Computed values

ordered In0.2Ga0.8P in R3m by rev-vdW-DF2 => mean atomic volume 21.9 Å^3/atom
ThLi2GeSe2S2 in P2/m by r2SCAN => mean atomic volume 22.5 Å^3/atom
Ag2In in Cmcm, -0.75% biaxial strain in the (001) plane by r2SCAN => mean atomic volume 18.8 Å^3/atom
Rh9Ta2Zr in P-3m1, uniaxial [11-20] strain of +2% by PBEsol => mean atomic volume 14.6 Å^3/atom
Ca3SSe2 in P-3m1, at 1 gigapascals by PET-OMat-S+D3(BJ) (machine-learned potential) => mean atomic volume 23.9 Å^3/atom
PbGe in C2/m, at 2 gigapascals by AM05 => mean atomic volume 30.5 Å^3/atom
wolframite NbInO4 by r2SCAN => mean atomic volume 12.1 Å^3/atom; vs measured: volume = 11.96 Å³/atom (diffraction)
GaRh7 in Fm-3m by HSE06 => mean atomic volume 13.5 Å^3/atom
ordered AlAs0.4Sb0.6 in Imm2 by r2SCAN => mean atomic volume 26.7 Å^3/atom
In2SSe2 in Cm by PBEsol => mean atomic volume 27.6 Å^3/atom
IrTi2 in I4/mcm by AM05 => mean atomic volume 16.4 Å^3/atom
VAuO3 in R-3 by PBEsol => mean atomic volume 11.8 Å^3/atom
ordered Cd0.6Hg0.4S0.2Te0.8 in R3m by PBEsol => mean atomic volume 32.3 Å^3/atom
CrNi5 in Cmmm by N12 => mean atomic volume 10.5 Å^3/atom
ordered Ge0.125Si0.875 in R3 by SCAN => mean atomic volume 18.5 Å^3/atom
Cl3F in Cmc21, at 4 gigapascals by r2SCAN+D3(BJ) => mean atomic volume 19.2 Å^3/atom
La2PtGe3 in Pmm2 by HSE06 => mean atomic volume 23.2 Å^3/atom
PdCu2In in P4/mmm by LDA => mean atomic volume 13.9 Å^3/atom
YRbSeTe in R3m by LDA => mean atomic volume 31.6 Å^3/atom
Fe2YGeSi in I4mm, -0.75% isotropic strain within the (001) plane by PBEsol => mean atomic volume 14.9 Å^3/atom
AuCaAs in P-6m2, uniaxial [1-100] strain of +3% by r2SCAN+D3(BJ)-ATM+SOC => mean atomic volume 22.5 Å^3/atom
α-Al3Y by vdW-DF-cx => mean atomic volume 19.4 Å^3/atom
ferroelectric orthorhombic HfO2, uniaxial [100] strain of -0.5% by r2SCAN => mean atomic volume 11.1 Å^3/atom; vs measured: unstrained HfO2 (P21/c): volume = 11.53 Å³/atom (diffraction)
Ca3MgO4 in Cmmm, +1.6% uniaxial strain along [001] by rigid-ion Morse (force field) => mean atomic volume 12.8 Å^3/atom